Computed values

* Ti3TaC (space group Pm-3m, No. 221): GGA-PBEsol mean atomic volume 14.6 Å^3/atom
* CsLiTeO4 (space group F-43m): GGA-PBEsol mean atomic volume 22.1 Å^3/atom
* TaNbSi3C5 (space group P3m1), at 6 GPa: GGA-PBEsol mean atomic volume 11.5 Å^3/atom
* Zn5STe4 (space group R3m): r²SCAN mean atomic volume 26.7 Å^3/atom
* InGaP2 (space group P3m1), at 1 GPa: GFN1-xTB (tight binding) mean atomic volume 23.8 Å^3/atom
* Mg6NiPtPd4 (space group I4/mmm, No. 139): GGA-PBEsol mean atomic volume 15.2 Å^3/atom
* Ge2SnTe2S2 (space group Cm, No. 8): PET-OMAD-S (machine-learned potential) mean atomic volume 24.9 Å^3/atom
* Nb5MoC3N3 (space group P3m1, No. 156): HSE mean atomic volume 10.5 Å^3/atom
* CsCdTlCl6 (space group P312, No. 149), +0.75% biaxial strain parallel to (0001): GGA-PBEsol mean atomic volume 34.1 Å^3/atom
* SrOF (space group C2/m, No. 12): GGA-PBEsol mean atomic volume 15.4 Å^3/atom
* GeCrTe3 (space group R-3): r²SCAN+rVV10 mean atomic volume 28.3 Å^3/atom [lab value: volume 27.36 Å³/atom (270 K, diffraction)]
* Cu2InAlO4 (space group C2/m): GGA-PBEsol mean atomic volume 11.8 Å^3/atom
* 1T-HfSe2 (space group P-3m1, No. 164), -1.5% [11-20] uniaxial strain: r²SCAN+D3(BJ) mean atomic volume 24.8 Å^3/atom
* CaAgRhH6 (space group F-43m, No. 216), -0.75% [001] uniaxial strain: vdW-DF2 mean atomic volume 10.5 Å^3/atom
* HgAlTeBr (space group P3m1, No. 156): MACE-MPA-0 (machine-learned potential) (remark: doubtful: it relaxed to a cell whose proportions differ from the given one's by over 8%) mean atomic volume 39.4 Å^3/atom
* BaCaAg2As2 (space group P-3m1, No. 164), -1% biaxial strain parallel to (11-20): GGA-PBEsol mean atomic volume 23.6 Å^3/atom
* Cs2NaLiSe2 (space group P-4m2, No. 115): PBEsol+D3(BJ) mean atomic volume 28.7 Å^3/atom
* Co2Al2PbSi (space group Imma, No. 74): r²SCAN+rVV10 mean atomic volume 15.3 Å^3/atom
* CdO (space group Fm-3m, No. 225), -1.6% [001] uniaxial strain: LDA mean atomic volume 12.5 Å^3/atom [lab value: unstrained CdO (Fm-3m): volume 12.94 Å³/atom (diffraction)]
* Hg2CdSeTe2 (space group Imm2), at 3 GPa: r²SCAN+rVV10+SOC mean atomic volume 30.6 Å^3/atom
* Sc4Au6CuAg (space group I4mm, No. 107): GGA-PBEsol mean atomic volume 17.5 Å^3/atom
* Pt4Pd3Si (space group I4/mmm, No. 139): GGA-PBEsol mean atomic volume 14.5 Å^3/atom
* HfV2Se4 (space group Imma, No. 74): GGA-PBEsol mean atomic volume 19.3 Å^3/atom
* PdPtNi2GeSi (space group P4mm, No. 99): r²SCAN mean atomic volume 13.1 Å^3/atom
* Sc3GaO (space group Pmmm, No. 47): AM05 mean atomic volume 16.4 Å^3/atom
* ScAl2N3 (space group P-6m2, No. 187), -1.5% [1-100] uniaxial strain: MACE-MPA-0 (machine-learned potential) mean atomic volume 11.1 Å^3/atom
* Be2Zn3S2Se3 (space group R3m, No. 160): HSE mean atomic volume 19.5 Å^3/atom
* Ag2Tl2S3Se (space group C2): PET-MAD-S 1.6 (machine-learned potential) mean atomic volume 26.4 Å^3/atom
* YMgAl (space group Imma, No. 74): GGA-PBEsol mean atomic volume 22.2 Å^3/atom
* cubic GaSb, at a pressure of 4.5 GPa: GGA-PBEsol mean atomic volume 26.5 Å^3/atom
* LiMgSc2Pt2 (space group P-1, No. 2): HSE mean atomic volume 17.8 Å^3/atom
* TaSi3CGe3 (space group R3m): HSE mean atomic volume 18.9 Å^3/atom